DFT results

As measured, Si (Fd-3m) has a volume of 20.02 Å³/atom (298 K, diffraction). Within SCC-DFTB (tight binding), Si is found to have a volume of 20 Å³/atom. Within DFT (PBEsol), Sr2HgGa2O6 (space group R-3m) (remark: doubtful) is found to have a hole mass (harmonic mean over directions) of 1.249 m_e. Within PET-MAD-S 1.6 (machine-learned potential), Pt2AgZn (space group Pmmm) is found to have a bulk modulus of 157 GPa. Within PET-OMat-S (machine-learned potential), CrFeBP (space group Pmn21) is found to have a volume of 10 Å³/atom. Within PBE+D3(BJ), VSn2S6 (space group P-3m1) (uniaxial [11-20] strain of -1%) is found to have a lattice constant a of 3.544 Å, a lattice constant c of 17.05 Å, a density of 4.329 g/cm³, a mean distance to the nearest neighbour of 2.502 Å, a shortest distance from S to its first shell of neighbours of 2.417 Å and a longest distance from S to its first shell of neighbours of 2.554 Å. ordered Mg0.5Zn0.5Te (space group P3m1) (+3% (11-20) biaxial strain) was studied in DFT (PBEsol), where its strain normal to the (11-20) plane equals -2.366 %. Within vdW-DF-cx, NaNbSe2 (space group P63/mmc) (remark: without LO-TO splitting) is found to have a highest zone-center phonon of 313 cm-1. CoCu2 (space group Fm-3m) was studied in SCAN, where its volume equals 14 Å³/atom. MnFeNi6 (space group Fm-3m) was studied in MACE-MPA-0 (machine-learned potential), where its volume equals 11 Å³/atom. Within DFT (PBEsol), Au2ClBr (space group I41md) (remark: doubtful: it includes the strain energy of another functional's geometry) is found to have a formation energy of -0.1 eV/atom. Within DFT (PBEsol), 24R-SiC (space group R3m) (+1% (0001) biaxial strain) is found to have a strain normal to the (0001) plane of -0.207 %. ordered PbZr0.5Ti0.5O3 (space group R3m) was studied in DFT (PBE), where its computed smallest direct gap equals 2.769 eV. Within MACE-MPA-0 (machine-learned potential), Sn2GeSiO8 (space group Cmm2) is found to have a shear modulus (Hill average) of 115.8 GPa, a Young's modulus (Hill average) of 291.1 GPa, a Poisson's ratio (Hill average) of 0.257, a longitudinal speed of sound in a polycrystal of 7.635 km/s, a transverse speed of sound in a polycrystal of 4.367 km/s and an elastic Debye temperature of 657.2 K. Within SCAN, Nb2Cr2CN (space group P4mm) (ε = -4.5% along [100], all other strain components zero) is found to have a density of states within about 0.2 eV of the Fermi level of 0.343 states/eV per atom. TaReTe4 (space group P-6m2) was studied in rev-vdW-DF2, where its density of states within about 0.2 eV of the Fermi level equals 0.811 states/eV per atom. Zr3GeO8 (space group Cm) was studied in SevenNet-0 (machine-learned potential) (remark: without LO-TO splitting), where its highest zone-center phonon equals 770 cm-1. Experimentally, LiI (P63mc) has an optical gap of 6.12 eV (film, exciton spectrum). Within HSE06@PBE, wurtzite LiI (+1.2% (0001) biaxial strain) is found to have a computed smallest direct gap of 5.159 eV. Within PET-OMat-S (machine-learned potential), TlGaAl2Sb4 (space group P-4m2) is found to have a formation energy of -0.1 eV/atom. Within DFT (PBEsol), Na2PdC2 (space group P-3m1) (under 5 GPa pressure) is found to have a hole mass (harmonic mean over directions) of 1.621 m_e. PtOS (space group P3m1) was studied in HSE06@PBE, where its computed band gap equals 1.4 eV. Within DFT (PBE), Ti3ZrO8 (space group P-4m2) (remark: doubtful) is found to have a hole mass (harmonic mean over directions) of 1.206 m_e. Within DFT (PBEsol), LaAgTi2O6 (space group P4/mmm) (+2.4% biaxial strain in the (001) plane) is found to have an energy relative to the unstrained cell of 12.59 meV/atom and a mean in-plane stress, positive in tension of 7.316 GPa. Within B3LYP, Be3ZnS2Te2 (space group R3m) is found to have a computed band gap of 3.0 eV. Within DFT (PBE), ordered InSb0.5As0.5 (space group P-4m2) (uniaxial [001] strain of -1.5%) is found to have a lattice constant a of 4.566 Å, a lattice constant c of 12.60 Å, a density of 5.391 g/cm³, a mean distance to the nearest neighbour of 2.759 Å, a shortest distance from Sb to its first shell of neighbours of 2.837 Å and a longest distance from Sb to its first shell of neighbours of 2.839 Å.